{"formula": "Zr3TaSe7Te", "sg": "Cm", "case": "neutral Zr interstitial, 36-atom cell, from the pure elements", "xc": "PET-OMat-S (machine-learned potential)", "remark": "doubtful: it includes the strain energy of another functional's geometry", "defect formation energy [eV]": -1.53}
{"formula": "Sb2Te5", "case": "two-dimensional (2D) nanosheet", "xc": "SOGGA", "ionization potential [eV]": 5.00}
{"formula": "tin(II) bromide (SnBr2)", "sg": "Pnma, #62", "case": "neutral Br_i center, 24 atoms per supercell", "xc": "r2SCAN+rVV10", "max. displacement of host atoms [angstrom]": 0.720}
{"formula": "ZrPS", "sg": "P4/nmm, #129", "xc": "HSE", "calculated band gap [eV]": 0.00}
{"formula": "MgTa2O6", "sg": "P42/mnm", "xc": "AK13", "calculated largest gap near E_F [eV]": 3.493, "calculated HOMO-LUMO gap [eV]": 3.493, "expt.": "band gap 4.28 eV (absorption edge in optical transmission)"}
{"formula": "Li5CuO4", "sg": "C2/m, #12", "case": "neutral V_Li center (site 2 of 3), 40-atom cell, μ_i = μ_i(pure element)", "xc": "r2SCAN+rVV10", "defect formation energy [eV]": 4.19}
{"formula": "Cd3Zn5S5Se3", "sg": "Pm", "case": "Bi substituting for Se (next to 3 Cd and 1 Zn), 1 in 6", "xc": "MACE-MPA-0 (machine-learned potential)", "substitution energy [eV]": 2.27}
{"formula": "Al2B5N7", "sg": "R3m, #160", "case": "C_N center (site 4 of 7), doped with 14.3% carbon", "xc": "r²SCAN", "calculated largest gap near E_F [eV]": 1.146, "calculated HOMO-LUMO gap [eV]": 0.000}
{"formula": "orthorhombic zinc silicon nitride", "sg": "Pna2_1, #33", "case": "Pd_Si center, 1 out of 8", "xc": "PBEsol+DMFT", "largest persistent d-electron local moment in the paramagnet [μB]": 0.629, "largest instantaneous d-shell magnetic moment [μB]": 1.206}
{"formula": "Mn2CoZn", "case": "(110)-oriented film, ca. 8 Å thick, outermost zinc exchanged for mercury", "xc": "GGA-PBEsol", "remark": "doubtful", "electron work function [eV]": 4.63}
{"formula": "IrZn2Ge (0001) surface", "sg": "P6_3/mmc, #194", "case": "8.2 Å slab", "xc": "HISS", "calculated band gap [eV]": 0.00}
{"formula": "TaCoNiSi3", "sg": "R3m, #160", "xc": "vdW-DF-cx", "density of states N(E) averaged over approximately E_F ± 0.4 eV [states/eV per atom]": 0.267}
{"formula": "hcp hafnium", "sg": "P6_3/mmc, #194", "xc": "GGA-PBEsol", "density of states N(E) averaged over approximately E_F ± 0.4 eV [states/eV per atom]": 0.973}
{"formula": "rock-salt YTe", "sg": "Fm-3m", "xc": "r²SCAN", "volume per atom [Å³/atom]": 29.3, "expt.": "volume 28.30 Å³/atom (diffraction)"}
{"formula": "CuCoAs", "sg": "P4/nmm, #129", "case": "neutral V_As center, 24-atom cell, μ_i = μ_i(pure element)", "xc": "r²SCAN", "defect formation energy [eV]": 2.22}
{"formula": "TaMo3S7Te", "sg": "P3m1, #156", "case": "neutral Ta_Mo center (site 3 of 3), 36-atom cell, μ_i = μ_i(pure element)", "xc": "HSE", "remark": "doubtful: it includes the strain energy of another functional's geometry", "defect formation energy [eV]": -0.79}
{"formula": "In2TiO3", "sg": "Pnma", "case": "(100) surface, 17.9 Å film", "xc": "GGA-PBEsol", "ionization potential [eV]": 4.82}
{"formula": "CuAlSeTe", "sg": "Cc, #9", "xc": "r²SCAN", "a-axis length [angstrom]": 8.223, "lattice constant b [angstrom]": 8.224, "c lattice constant [angstrom]": 7.036}
{"formula": "SrMgZn2F8", "sg": "Cmmm", "case": "(010) surface, 7.0 Å film", "xc": "HSE", "calculated band gap [eV]": 6.95}
{"formula": "Sr2IrIn2", "sg": "C2/m", "xc": "r²SCAN", "remark": "doubtful: the k-mesh, or the interpolation on it, may be too coarse", "a-axis length [angstrom]": 12.03, "lattice constant b [angstrom]": 4.369, "c lattice constant [angstrom]": 12.07}
{"formula": "K2SiP2", "sg": "Ibam, #72", "case": "Cs_K center, 1 out of 12", "xc": "HSE", "a-axis length [angstrom]": 6.969, "lattice constant b [angstrom]": 13.07, "c lattice constant [angstrom]": 6.121, "average nearest-neighbor distance at the 10-coordinate dopant site [angstrom]": 3.588, "atomic volume change ΔΩ/Ω_0 [%]": 2.066}
{"formula": "Fe13Si2", "sg": "C2/m", "xc": "r²SCAN", "remark": "doubtful", "Hill-averaged shear modulus G_H [GPa]": 69.60, "polycrystalline Young's modulus (Hill) [GPa]": 184.2, "VRH Poisson's ratio": 0.323, "longitudinal wave velocity of the polycrystalline aggregate [km/s]": 5.945, "S-wave velocity of the polycrystalline material [km/s]": 3.039, "Debye characteristic temperature from elastic data [K]": 449.2}
{"formula": "Sr2Mg4InGe3", "sg": "P-4m2, #115", "case": "neutral Mg_Ge center (4-fold site), 30 atoms per supercell", "xc": "r²SCAN", "density of states N(E) averaged over approximately E_F ± 0.4 eV [states/eV per atom]": 0.234}
{"formula": "TiSi2C3", "sg": "P3m1", "case": "neutral H interstitial, 54-atom cell, from the pure elements", "xc": "HSE", "remark": "doubtful: it includes the strain energy of another functional's geometry", "defect formation energy [eV]": 0.97}
{"formula": "Mg2Sc2MnS6", "sg": "C2/m, #12", "xc": "r²SCAN", "E_form [eV/atom]": -1.82}
{"formula": "Ta4AlC3", "sg": "P6_3/mmc, #194", "case": "Zr_Al center, doped with 25% zirconium", "xc": "GGA-PBEsol", "density of states N(E) averaged over approximately E_F ± 0.4 eV [states/eV per atom]": 0.354}
{"formula": "Y4Ir4Ga", "sg": "C2/m", "case": "neutral Ir vacancy (10-fold site), 27-atom cell, from the pure elements", "xc": "LDA", "remark": "doubtful: it includes the strain energy of another functional's geometry", "defect formation energy [eV]": 1.74}
{"formula": "HfZr3CN3", "sg": "P4mm, #99", "xc": "GGA-PBEsol", "remark": "without LO-TO splitting", "highest optical phonon frequency at Γ [cm-1]": 567}
{"formula": "thallium fluoride (TlF)", "case": "(010)-oriented film, ~9 Å thick", "xc": "rMGGAC", "electron affinity χ [eV]": 2.53}
{"formula": "Nb3WSe8", "case": "neutral V_Nb center (site 1 of 3) in a sheet, 36-atom cell, μ_i = μ_i(pure element)", "xc": "GGA-PBEsol", "defect formation energy [eV]": 5.12}
{"formula": "monoclinic CaGe2O5", "xc": "mBJ", "calculated largest gap near E_F [eV]": 4.779, "calculated HOMO-LUMO gap [eV]": 4.779}
{"formula": "RaGaAs (11-20) surface", "sg": "P3m1, #156", "case": "10.9 Å slab", "xc": "HSE", "electron affinity χ [eV]": 2.73}